Crystal; Symmetry; Functional; Volume per atom [Å³/atom]; experimental value
tetragonal Al₄Au₃Ca₂Si; P-4m2; r²SCAN; 19.8; -
tetragonal Mg₄Sc₅Y; P4/mmm; r²SCAN; 24.5; -
hexagonal Co₃MgB₂; P6₄22; r²SCAN; 9.8; -
tetragonal ordered Ba₀.₅Sr₀.₅FeO₃; P4/mmm; r2SCAN+U; 11.9; -
orthorhombic TiSrCsF₆; Imma; r2SCAN+U; 18.0; -
MgCd2Br6; C2/m; r2SCAN+rVV10; 28.1; -
tetragonal HgCs₂Te₂; I4/mmm; r2SCAN+rVV10; 54.7; -
Ca2NiPd4Ge3; P-4m2; r²SCAN; 18.1; -
monoclinic Cr₂MnRb₂Se₆; C2/m; r2SCAN+rVV10; 25.6; -
C14 Co₂Nb; P6₃/mmc; r²SCAN; 13.1; Co2Nb (Fd-3m): volume 12.95 Å³/atom (diffraction)
orthorhombic Cd₂RbF₅; Immm; r²SCAN; 15.1; -
triclinic AuFeBrCl₃; P1; r2SCAN+U+rVV10; 26.5; -
trigonal Al₂Au₂AgMg; P-3m1; r²SCAN; 16.8; -
MnRhTiO6; P-31c; r2SCAN+U; 9.8; -
orthorhombic Pu₂AgCsS₄; Cmcm; r2SCAN+rVV10; 26.2; -
monoclinic Mn₃MgCuO₈; Cm; r2SCAN+U; 10.8; -
monoclinic Cs₂NaFeC₆N₆; P2₁/c; r²SCAN; 19.7; volume 19.83 Å³/atom (diffraction)
orthorhombic CuHf₂Si₄; Cmcm; r²SCAN; 15.5; -
Pt4Ge2Bi3; C2/m; r²SCAN; 21.3; -
trigonal C₁₂H₂₄Br₈Fe₃N₂₄; P-3; r2SCAN+rVV10; 12.8; -
rhombohedral NpLa₃K₄Te₈; R-3m; r2SCAN+rVV10; 38.0; -
monoclinic ZnCu₃Ba₂F₁₄; C2/c; r²SCAN; 12.7; -
monoclinic RhPd₂O₄; C2/m; r²SCAN; 11.1; -
rhombohedral ordered Mg₀.₅Cd₀.₅S; R-3m; r²SCAN; 19.0; -